{"compound": "1T-niobium diselenide", "system": "at 2 GPa", "method": "BEEF-vdW", "lowest optical phonon at the zone centre (negative if imaginary) [cm⁻¹]": 146.3}
{"compound": "Ti2CAs", "space_group": "P6_3/mmc, no. 194", "method": "LDA", "formation energy [eV/atom]": -1.01}
{"compound": "CsNaPdO2", "space_group": "C2/m", "method": "GGA-PBEsol", "remark": "without LO-TO splitting", "highest zone-center phonon [cm-1]": 552}
{"compound": "HgZnCdSe3", "space_group": "Cc, no. 9", "system": "+1% uniaxial strain along [010]", "method": "HSE06", "longest distance from Zn to its first shell of neighbours [Å]": 2.495, "mean transverse strain [%]": -0.331}
{"compound": "ZrTa3Ga2", "space_group": "Fmm2, no. 42", "method": "SOGGA", "volume [Å³/atom]": 17.1}
{"compound": "TiPtGe", "space_group": "P63mc", "method": "PET-OMAD-S (machine-learned potential)", "shear modulus (Hill average) [GPa]": 47.90, "Young's modulus (Hill average) [GPa]": 129.8, "elastic constant C11 [GPa]": 260.8, "elastic constant C12 [GPa]": 176.7, "elastic constant C13 [GPa]": 102.8, "elastic constant C33 [GPa]": 151.5}
{"compound": "BeCdSe2", "space_group": "Pmc2_1, no. 26", "method": "HSE06", "formation energy [eV/atom]": -0.79}
{"compound": "ordered ZnS0.5Se0.25Te0.25", "space_group": "Pm, no. 6", "system": "+1.6% uniaxial strain along [100]", "method": "GGA-PBEsol", "lowest optical phonon at the zone centre (negative if imaginary) [cm⁻¹]": 47.18}
{"compound": "Sr2FeH6", "space_group": "Fm-3m, no. 225", "method": "r²SCAN", "theoretical band gap [eV]": 1.83}
{"compound": "half-Heusler niobium iron antimonide", "system": "-3% biaxial strain in the (001) plane, other dimensions held", "method": "PET-MAD-S 1.6 (machine-learned potential)", "energy relative to the unstrained cell [meV/atom]": 42.26, "mean in-plane stress, positive in tension [GPa]": -13.97}
{"compound": "ordered Zn2Se0.5S0.5Po", "space_group": "I-4, no. 82", "system": "+1% uniaxial strain along [110]", "method": "GAM", "energy relative to the unstrained cell [meV/atom]": 0.365, "uniaxial stress, positive in tension [GPa]": 0.507}
{"compound": "CoMgSb", "space_group": "F-43m, no. 216", "method": "LDA", "volume [Å³/atom]": 17.2}
{"compound": "CdIn2Se4 (cadmium indium selenide)", "space_group": "I422, no. 97", "experiment": "CdIn2Se4 (tetragonal pseudocubic, P-42m): density = 5.54 g/cm³", "method": "r²SCAN", "density [g/cm³]": 5.770, "mean distance to the nearest neighbour [Å]": 2.692, "lattice constant a [Å]": 7.515, "lattice constant c [Å]": 6.705, "mean distance from the Cd site to its 8 nearest neighbours [Å]": 3.211}
{"compound": "TiCuAl", "space_group": "P6_3/mmc, no. 194", "method": "MACE-MPA-0 (machine-learned potential)", "elastic constant C44 [GPa]": 59.45, "Poisson's ratio (Hill average)": 0.258, "longitudinal speed of sound in a polycrystal [km/s]": 6.250, "transverse speed of sound in a polycrystal [km/s]": 3.568, "elastic Debye temperature [K]": 481.9}
{"compound": "CF5NS2", "space_group": "P-1", "experiment": "a = 4.851, b = 7.407, c = 7.946 Å (single crystal, low-temperature single-crystal X-ray diffraction, on the paper's own axes)", "method": "r2SCAN+D3(BJ)", "lattice constant a [Å]": 4.756, "lattice constant b [Å]": 7.269, "lattice constant c [Å]": 7.807, "density [g/cm³]": 2.296, "mean distance to the nearest neighbour [Å]": 1.500, "shortest distance from N to its first shell of neighbours [Å]": 1.218}
{"compound": "BaSr3ZnAu", "space_group": "Pmm2, no. 25", "method": "MACE-MPA-0 (machine-learned potential)", "shear modulus (Hill average) [GPa]": 7.34, "Young's modulus (Hill average) [GPa]": 19.69, "highest zone-centre vibration of the computed cell [cm⁻¹]": 111.7, "Poisson's ratio (Hill average)": 0.340, "longitudinal speed of sound in a polycrystal [km/s]": 2.583, "transverse speed of sound in a polycrystal [km/s]": 1.271}
{"compound": "Na2HgSiS3Te", "space_group": "Cm", "method": "HSE06", "mean distance from the Na site to its 4 nearest neighbours [Å]": 2.870}
{"compound": "anti-CdI2-type Ti2O", "space_group": "P-3m1", "method": "r²SCAN", "bulk modulus [GPa]": 198}
{"compound": "ZnAl2SnSb4", "space_group": "I-42m, no. 121", "method": "GGA-PBEsol", "remark": "without LO-TO splitting", "highest zone-center phonon [cm-1]": 315}
{"compound": "PdSb2 (palladium diantimonide)", "space_group": "Pnnm, no. 58", "system": "-1.2% uniaxial strain along [010]", "experiment": "unstrained PdSb2 (Pa-3): volume = 22.45 Å³/atom (diffraction)", "method": "WC", "volume [Å³/atom]": 23.8}
{"compound": "RhAgTe4", "space_group": "P2/m, no. 10", "method": "GGA-PBEsol", "density of states within about 0.4 eV of the Fermi level [states/eV per atom]": 0.417}
{"compound": "LaInO3", "space_group": "R-3c", "experiment": "LaInO3 (Pnma): volume = 13.97 Å³/atom (295 K, diffraction)", "method": "MACE-MPA-0 (machine-learned potential)", "volume [Å³/atom]": 14.4}
{"compound": "MgIn2", "space_group": "R32", "method": "N12", "volume [Å³/atom]": 23.9}
{"compound": "Cs2Na2Mg4As3P", "space_group": "I4mm", "method": "r²SCAN", "lowest optical phonon at the zone centre (negative if imaginary) [cm⁻¹]": 56.38, "mean electronic relative permittivity": 6.066, "long-wavelength refractive index (mean over directions)": 2.463}
{"compound": "TaNi6Cd", "space_group": "P4/mmm", "method": "GGA-PBEsol", "density of states within about 0.2 eV of the Fermi level [states/eV per atom]": 0.872, "shear modulus (Hill average) [GPa]": 88.81, "Young's modulus (Hill average) [GPa]": 232.8, "elastic constant C11 [GPa]": 281.5, "elastic constant C12 [GPa]": 170.6, "elastic constant C13 [GPa]": 166.5}
{"compound": "Mg6Ga3Si2Ge", "space_group": "C2, no. 5", "system": "-1.6% biaxial strain in the (001) plane", "method": "BEEF-vdW", "volume [Å³/atom]": 19.4}
{"compound": "Ba2InSn3", "space_group": "Cm, no. 8", "method": "PET-OMat-S (machine-learned potential)", "lowest optical phonon at the zone centre (negative if imaginary) [cm⁻¹]": 44.18}
{"compound": "Cd2PtAg", "space_group": "P4/mmm, no. 123", "method": "r²SCAN", "resistivity from phonons at 300 K (in the basal plane) [μΩ cm]": 6.773, "resistivity from phonons at 300 K (along c) [μΩ cm]": 4.740, "electron-phonon coupling constant λ": 0.240, "electrons' mean free path at 300 K [nm]": 22.21}
{"compound": "Ca2In2O5", "space_group": "I-42m, no. 121", "method": "GW (G₀W₀@r2SCAN)", "theoretical band gap [eV]": 2.77}
{"compound": "VNIF3", "space_group": "P-1", "method": "rVV10", "lowest optical phonon at the zone centre (negative if imaginary) [cm⁻¹]": 49.60}
{"compound": "Hg3STe2", "space_group": "Imm2, no. 44", "method": "PET-MAD-S 1.6 (machine-learned potential)", "bulk modulus [GPa]": 43}
{"compound": "NbSn2", "space_group": "I4/mmm, no. 139", "method": "LDA", "density of states within about 0.2 eV of the Fermi level [states/eV per atom]": 0.398, "mean Fermi velocity [10⁵ m/s]": 5.733}